First-principles data

Calculations on alpha-zirconium monosilicide [No. 62] with DFT (PBE) (remark: doubtful: it includes the strain energy of another functional's geometry) yield an energy of formation of -0.92 eV/atom. Experimentally, it has a formation enthalpy of -35 kcal/mol (B27 orthorhombic).

Calculations on 4H-carborundum (starting from the P63mc structure) with WC (remark: doubtful: it includes the strain energy of another functional's geometry) yield an energy of formation of -0.28 eV/atom. As measured, it has a formation enthalpy of -66.6 kJ/mol (4H).

With PET-OMAD-S (machine-learned potential), we obtain for LaAlP₂ [No. 156] an energy of formation of -0.61 eV/atom.

With PBE+D3(BJ), we obtain for CdIn₂SnO₄ [No. 164] an energy of formation of -0.97 eV/atom.

With PBE+D3(BJ), we obtain for W₃MoS₄Te₄ [No. 6] an energy of formation of -0.46 eV/atom.

Calculations on Os2FeO6 [P21/c] with PBE+U yield an energy of formation of -1.48 eV/atom.

With DFT-LDA, we obtain for GeBi4Te7 [P-3m1] (remark: doubtful: it includes the strain energy of another functional's geometry) an energy of formation of -0.17 eV/atom. As measured, it has a formation enthalpy of -231.7 kJ/mol (powder, 298 K, EMF of concentration cells).

With rSCAN, we obtain for Sc₄GeO₈ [No. 12] (remark: doubtful: it includes the strain energy of another functional's geometry) an energy of formation of -3.33 eV/atom.